How well do first-principles methods describe FeSi-type RuSi (P213)?

Band gap: calculated: TPSSh 0.63 eV; WC 0.22 eV; PBE0 1.40 eV; HSE06@PBE 0.49 eV; HSE06 with spin-orbit coupling 0.65 eV; LDA (VWN) 0.21 eV; GAM 0.21 eV; r²SCAN 0.29 eV; HSE06 0.75 eV; GW (G₀W₀@PBE) 0.39 eV; LDA 0.22 eV; PBE 0.23 eV; PBEsol 0.22 eV; mBJ 0.24 eV | lab: 0.31 eV (activated resistivity); 0.26 eV (electrical transport)
Density: calculated: r2SCAN+rVV10 8.29 g/cm³; r2SCAN0 8.46 g/cm³; LDA 8.456 g/cm³; PBEsol 8.314 g/cm³; PBE0 8.35 g/cm³; HSE06 8.35 g/cm³; PBE 8.079 g/cm³; r²SCAN 8.24 g/cm³; r2SCANh 8.32 g/cm³ | lab: 8.3 g/cm³ (cubic, T^4); 8.25 g/cm³ (FeSi type)
Lattice constant a: calculated: PBEsol 4.69 Å; HSE06 4.684 Å; PBE 4.735 Å; r²SCAN 4.708 Å; LDA 4.664 Å | lab: 4.703 Å (FeSi type); 4.7 Å (cubic, T^4); 4.707 Å (B20)